DFT results

[PBEsol] Al₄PAs₂Sb in R3m, #160: mh* (harmonic average over directions) = 0.263 m0, VRH shear modulus G = 37.12 GPa, Hill-averaged Young's modulus = 94.42 GPa, elastic stiffness coefficient c11 = 124.8 GPa, elastic stiffness coefficient c12 = 43.35 GPa
[HSE06] Cd₅STe₃Se in P1, #1: formation energy from the elements = -0.66 eV/atom
[PBEsol] CaSc2O4 in P21/m: low-frequency dielectric constant = 18.4
[HSE06] Sr-Hf-Pd compound SrHfPd₂ in P4/mmm, #123: cell volume per atom = 22.0 Å³/atom
[HSE06] beta-Cu₂HgI₄, uniaxially strained by -1.5% along [001] (remark: without LO-TO splitting): highest Γ-point phonon frequency = 127 1/cm
[r2SCAN0+SOC] In₄AlGaP₂Sb₄ in P1, #1: calculated E_gap = 1.62 eV
[r2SCAN+SOC] CdGe2 in R-3m: cell volume per atom = 22.4 Å³/atom
[r²SCAN] Hf-Co-Zn compound HfCoZn in Cmcm, #63, uniaxially strained by +0.75% along [100]: a-axis lattice constant = 4.014 Å, b = 8.843 Å, cell parameter along the c axis = 5.017 Å, mass per unit volume = 11.29 g/cm³, average nearest-neighbor distance = 2.557 Å, shortest Zn–neighbor distance in the first coordination shell = 2.508 Å
[r²SCAN] Zn₂AlNO₂ in Cmc2₁, #36: lowest zone-centre optic mode frequency (negative when imaginary) = 116.5 1/cm, lattice thermal conductivity at 300 K, averaged over x, y and z = 25.36 W m⁻¹ K⁻¹, orientation-averaged phonon thermal conductivity at 300 K for isotopically pure material = 26.71 W m⁻¹ K⁻¹
[GLLB-SC] ordered Mg₀.₅Zn₀.₅O in R3m, #160, +2% biaxial strain in (0001), no Poisson relaxation: electron band mass = 0.32 m0
[CAM-B3LYP+SOC] indium sulfide In₂S₃ in C2/m, #12, +2% (001) biaxial strain: calculated E_gap = 4.32 eV [expt.: unstrained In2S3 (beta, tetragonal, I41/amd): band gap 2.0 eV (single crystal, optical absorption)]
[r²SCAN] PtAu2Cu4 in I4/mmm: formation energy from the elements = -0.02 eV/atom
[r2SCAN+D3(BJ)-ATM] BaSr2Al2MoO9 in P-3m1: electron band mass = 1.11 m0
[PBEsol] CaPtSi2 in P63/mmc: lowest zone-centre optic mode frequency (negative when imaginary) = 55.43 1/cm, phonon contribution to the basal-plane electrical resistivity at 300 K = 69.53 micro-ohm cm, 300 K lattice-scattering resistivity along c = 51.27 micro-ohm cm, electron-phonon coupling strength λ = 1.115, 300 K electron mean free path = 4.708 nm
[MACE-MPA-0 (machine-learned potential)] potassium lithium zinc oxide KLiZn₃O₄ in Cm, #8: formation energy from the elements = -1.62 eV/atom
[optB88-vdW] Y2Si3Al3 in Pmmm: cell volume per atom = 18.8 Å³/atom